Computed values

HSE12 predicts that C₄H₂₀Cl₆Ir₂O₆ (P-1, #2) (uniaxial strain ∥ [100]: -1.5%) has a computed smallest valence-to-conduction band gap at the same k-point of 4.293 eV.
hybrid DFT (HSE06) predicts that Nb₄Ta₃Mo₂ (P-3m1, #164) has a volume of 17.2 Å³ per atom.
MACE-MPA-0 (machine-learned potential) gives Zr₂FeNi₉ (P4/mmm, #123) a formation energy per atom of -0.29 eV atom⁻¹.
hybrid DFT (HSE06) predicts that SrPtGa₂Si (I4mm, #107) (pressurized to 10 GPa) has a DOS within ~0.2 eV of E_F of 0.297 states/eV per atom.
DFT (r2SCAN) predicts that Pt₂NiAgCo₈ (P2/m, #10) (uniaxial strain ∥ [010]: +1%) has a magnetic moment of 1.41 μ_B/atom.
DFT-LDA gives Lu₃ScSb₄ (Pm-3m, #221) (uniaxial strain ∥ [111]: +3%) (remark: doubtful) a strain energy per atom of 2.811 meV/atom.
rVV10 predicts that TiFe4Ir (F-43m) (-2.4% uniaxial strain along [001]) has a DOS within ~0.2 eV of E_F of 1.207 states/eV per atom, a spin polarisation near the Fermi level of -20.25 %, a highest spin moment of any atom of 1.817 μB, a MAE (positive for easy axis) of -0.001 meV/atom, a MAE density (easy axis if positive) of -0.015 MJ/m³ and an orbital magnetic moment μ_L of the most magnetic species of 0.088 μB.
DFT-LDA predicts that Sn₂SeTe (Pmn2₁, #31) has a computed smallest valence-to-conduction band gap at the same k-point of 0.690 eV.
TASK predicts that plutonium (Fddd, #70) (+3.6% biaxial strain parallel to (010), zero out-of-plane strain) has a DOS within ~0.2 eV of E_F of 2.155 states/eV per atom and a mean Fermi velocity ⟨v_F⟩ of 2.509 10⁵ m/s.
HSE06+BSE predicts that wolframite-type gallium orthotantalate (-1% (010) biaxial strain) (remark: doubtful: the k-points may have missed a band edge, or a crossing of bands) has a binding energy of the lowest zero-momentum exciton of 0.568 eV.
AM05 gives titanium (Pm-3n, #223) a volume of 16.7 Å³ per atom. Measurements on Ti (P63/mmc) find a volume of 17.64 Å³/atom (diffraction).
r2SCAN+D3(BJ) gives C₂N₂O₆S₂ (C2/c, #15) (pressurized to 1.5 GPa) an electron effective mass of 3.44 m_0.